Computed values

3R-niobium disulfide, sheet, 3-layer / r2SCAN (remark: doubtful: the result may have an error that comes from the set-up or the analysis) / work function φ 6.24 eV
CsCl-type RuTi, (110) surface plane, slab thickness = 10.9 Å / PBE / work function φ 4.46 eV
ordered W0.5Mo0.5N (P-3m1), (10-10) surface plane, slab thickness = 9.8 Å / r²SCAN+D3(BJ) / work function φ 4.31 eV
nickel monoaluminide (NiAl) (R-3m), (11-20) surface plane, slab thickness = 8.1 Å / PBE / work function φ 4.17 eV [experiment: NiAl (Pm-3m): work function 4.8 eV (single crystal, (110) face)]
molybdenum diphosphide (MoP2) (C2/m), (100) surface plane, slab thickness = 11.1 Å / r2SCAN / work function φ 4.72 eV
Ta2NbGe6 (C222), (001) surface plane, slab thickness = 13.6 Å / LDA / work function φ 4.67 eV
GeSi2C2Sn (P3m1), (11-20) surface plane, slab thickness = 5.3 Å / PBE+D3 / work function φ 4.35 eV
Ni2GaAs (Pmn21), (100) surface plane, slab thickness = 3.5 Å / PBE / work function φ 4.52 eV
VReSi4 (C2/m), (100) surface plane, slab thickness = 15.4 Å / r2SCAN / work function φ 4.59 eV
eta-MgZn2 (P63/mmc), (10-10) surface plane, slab thickness = 8.9 Å / r2SCAN / work function φ 3.96 eV
YSc (P-6m2), (11-20) surface plane, slab thickness = 10.3 Å / PBE / work function φ 2.22 eV
PdAu, (11-20) film, approximately 8 Å thick, {110} in cubic notation / PBEsol / work function φ 5.16 eV